| crystal | space group | system | theory | remark | result | experimental value |
|---|---|---|---|---|---|---|
| RaCrF6 | #166 | - | LAK | doubtful: it includes the strain energy of another functional's geometry | ΔHf -3.41 eV atom⁻¹ | - |
| Ta6PdPt | #200 | - | hybrid DFT (HSE06) | - | density of states within about 0.2 eV of the Fermi energy 0.702 states/eV per atom | - |
| La4CuO7 | #12 | under uniaxial strain of +0.8% in the [100] direction | WC | - | density of states within about 0.4 eV of the Fermi energy 0.064 states/eV per atom | - |
| NiCu3InBi | #156 | - | DFT-LDA | - | density of states within about 0.2 eV of the Fermi energy 0.425 states/eV per atom | - |
| HfTiMn3Ge4 | #42 | - | BEEF-vdW | - | magnetization M 0.55 μB per atom | - |
| ZnSnCl6 | #148 | -1.5% (0001) biaxial strain | DSH | - | theoretical minimum direct band gap 4.171 eV | - |
| InSiGe2C3N | #6 | - | HISS+SOC | - | bulk elastic modulus 204 GPa | - |
| Li2InBS4 | #82 | - | PET-OMAD-S (machine-learned potential) | - | ΔHf -0.87 eV atom⁻¹ | - |
| KrF2 (krypton(II) fluoride) | #139 | at 4 GPa | HSEsol+SOC | - | theoretical minimum direct band gap 4.828 eV | - |
| ordered Hg0.2Zn0.4Cd0.4S0.2Te0.8 | #1 | ordered, space group P1, 50% unlike pairs | DFT (r2SCAN) | - | energy relative to the C2 ordering 12.10 meV per atom | - |
| Ba2CuO3 | Immm | -2.4% biaxial strain in the (001) plane | DFT (r2SCAN) | - | average volume per atom 16.5 Å³/atom | - |
| Zr2Nb2CN3 | #44 | - | SevenNet-l3i5 (machine-learned potential) | - | bulk elastic modulus 210 GPa | - |
| CrZr2NbN4 | I-4m2 | spins ferromagnetic | OFR2 | - | magnetization M 0.37 μB per atom | - |
| CaSbO3 | #12 | fixed SrSbO3 cell | DFT (r2SCAN) | - | Voigt–Reuss–Hill shear modulus 41.73 GPa; Young's modulus (Voigt–Reuss–Hill average) 111.2 GPa; Poisson's ratio (Hill) 0.333; speed of sound (longitudinal, polycrystalline) 5.850 km s⁻¹; transverse elastic wave velocity in the polycrystal 2.929 km s⁻¹ | - |
| LaLiCdAs2 | P3m1 | - | hybrid DFT (HSE06) | - | average volume per atom 24.0 Å³/atom | - |
| La2Fe2Ag | Cmmm | - | MACE-MPA-0 (machine-learned potential) | - | min. optical phonon freq. at Γ (imag. as negative) 55.05 cm^-1 | - |
| Na2ZnSiSe4 | I-42m | - | WC | - | ΔHf -0.71 eV atom⁻¹ | - |
| Zr2VCo2Cu | P-1 | - | DFT (r2SCAN) | - | density of states within about 0.4 eV of the Fermi energy 1.003 states/eV per atom; energy relative to the C2/m ordering 0.042 meV per atom | - |
| kyanite (Al2SiO5) | - | under uniaxial strain of -0.8% in the [100] direction | DFT (r2SCAN) | - | maximum first-shell O–neighbour separation r_max 1.984 Å; mean strain normal to the load axis 0.148 % | - |
| MnNi7 | #225 | at 16 GPa | DFT-LDA | - | density of states within about 0.2 eV of the Fermi energy 1.525 states/eV per atom; spin polarisation near the Fermi level -31.39 %; largest atomic spin magnetic moment 2.590 μ_B | - |
| Ir5Au | #65 | - | SevenNet-l3i5 (machine-learned potential) | - | average volume per atom 15.1 Å³/atom | - |
| Pt10CuNi | #10 | - | hybrid DFT (HSE06) | - | theoretical band gap 0.00 eV | - |
| C2H6N10O2 | #2 | at 3 GPa | HSE06+D3 | - | cell parameter a 4.654 Å; unit-cell parameter b 5.705 Å; lattice parameter c 6.497 Å; density 2.100 g cm⁻³; mean nearest-neighbour (NN) spacing 1.205 Å; shortest center-to-vertex distance in the C coordination polyhedron 1.326 Å | C2H6N10O2 (P-1): a = 4.75, b = 5.893, c = 6.704 Å (single crystal, 153.15 K, single-crystal X-ray diffraction, on the paper's own axes) |
| Rb2AgRhCl6 | #225 | - | DFT (r2SCAN) | - | reciprocal of the direction-averaged inverse hole effective mass 2.685 m0 | - |
| C10Br8N2 | #14 | at 1 GPa | r2SCAN+D3(BJ) | doubtful | reciprocal of the direction-averaged inverse hole effective mass 2.983 m0 | - |
| IrNi7 | #225 | under uniaxial strain of +1.5% in the [001] direction | DFT (PBEsol) | - | average volume per atom 11.0 Å³/atom | - |
| Ba2Pd2Ag | #15 | - | DFT (PBEsol) | without LO-TO splitting | top zone-centre optical mode 150 cm^-1 | - |
| Hf5Te4 | #87 | - | DFT (r2SCAN) | - | average volume per atom 24.1 Å³/atom | - |
| NbCo4Ga3 | #139 | - | PET-OMat-S (machine-learned potential) | - | average volume per atom 12.7 Å³/atom | - |
| Zr2VRh3 | #71 | - | DFT (r2SCAN) | - | ΔHf -0.68 eV atom⁻¹ | - |
| LaTaN2O | #69 | - | mBEEF | doubtful: it includes the strain energy of another functional's geometry | ΔHf -2.10 eV atom⁻¹ | - |
| Mo7Co6 | #166 | under uniaxial strain of +3% in the [1-100] direction | hybrid DFT (HSE06) | - | average volume per atom 12.8 Å³/atom | - |